1. rhombohedral RuAgF6 (space group R-3), uniaxially strained by +2.4% along [0001], zero transverse strain: HSE magnetization M 0.38 μ_B/atom
2. tetragonal WNi5Al4 (space group P4/mmm), biaxial ε∥ = +3%, (001) plane: GGA-PBEsol density of states within about 0.2 eV of the Fermi energy 0.618 states/eV per atom, avg. in-plane stress (+ = tension) 5.089 GPa
3. trigonal VMo2O8 (space group P-3m1): PBEsol+DMFT theoretical band gap Eg 0.00 eV
4. cubic BaSrAgSb (space group F-43m): PET-MAD-S 1.6 (machine-learned potential) speed of sound (longitudinal, polycrystalline) 3.141 km/s, isotropic aggregate VS 1.734 km/s, elastic Debye temperature θD 177.9 K
5. monoclinic Y6ScInN8 (space group P2/m), biaxial ε∥ = -0.5%, (100) plane: HSE theoretical band gap Eg 1.46 eV
6. Mn2AlB2 MAB phase, biaxial ε∥ = -1.2%, (001) plane: r2SCAN+rVV10 magnetization M 0.19 μ_B/atom
7. triclinic C18H10Cl2 (space group P-1), pressure: 1 GPa: rev-vdW-DF2 theoretical direct gap Eg,dir 1.138 eV
8. MoCoNi2Si5 (space group Imm2): PET-OMat-S (machine-learned potential) lowest zone-center optical phonon frequency (negative if imaginary) 102.1 1/cm
9. monoclinic Mg2HfZrN4 (space group P2/m), biaxial ε∥ = -2%, (001) plane: HSE theoretical direct gap Eg,dir 1.947 eV, mh* (harmonic average over directions) 0.466 m_0, strain energy 14.08 meV per atom, avg. in-plane stress (+ = tension) -10.36 GPa
10. monoclinic Mo4ReS9Te (space group Cm), biaxial ε∥ = -1.6%, (001) plane: rVV10 density of states within about 0.4 eV of the Fermi energy 0.461 states/eV per atom, spin polarisation in the vicinity of the Fermi level 7.66 %, highest spin moment of any atom 0.255 μ_B, strain energy 3.404 meV per atom, avg. in-plane stress (+ = tension) -1.627 GPa
11. tetragonal Gd4BiSbO4 (space group P4/mmm): r²SCAN density of states within about 0.2 eV of the Fermi energy 0.134 states/eV per atom, spin polarisation in the vicinity of the Fermi level -2.65 %, VRH shear modulus G 34.71 GPa, E_VRH 89.99 GPa, C11 134.8 GPa, C12 70.53 GPa
12. C5H6IN3O2 (space group P212121), at 2 GPa: MN12-SX theoretical band gap Eg 2.48 eV [expt.: C5H6IN3O2 (P212121) at ambient pressure: optical gap 2.53 eV (UV-Vis transmission cutoff)]
13. tetragonal Ba7Bi3O2 (space group I4/mmm): SevenNet-l3i5 (machine-learned potential) C44 8.82 GPa, Voigt-Reuss-Hill Poisson ratio ν_VRH 0.330, speed of sound (longitudinal, polycrystalline) 2.424 km/s, isotropic aggregate VS 1.220 km/s, elastic Debye temperature θD 121.7 K
14. tetragonal CuInSn (space group P4mm), pressure: 1 GPa: SCAN V/N 20.3 Å3/atom
15. hexagonal Hf2FeN (space group P6_3/mmc): r²SCAN ρ_calc 12.22 g/cm³, mean nearest-neighbour distance 2.381 angstrom, a-axis length 3.158 angstrom, lattice constant c 13.44 angstrom, average distance from the Fe site to its 12 nearest neighbors 2.934 angstrom
16. tetragonal SrNiSn3 (space group I4mm): SCAN+rVV10 density of states within about 0.2 eV of the Fermi energy 0.337 states/eV per atom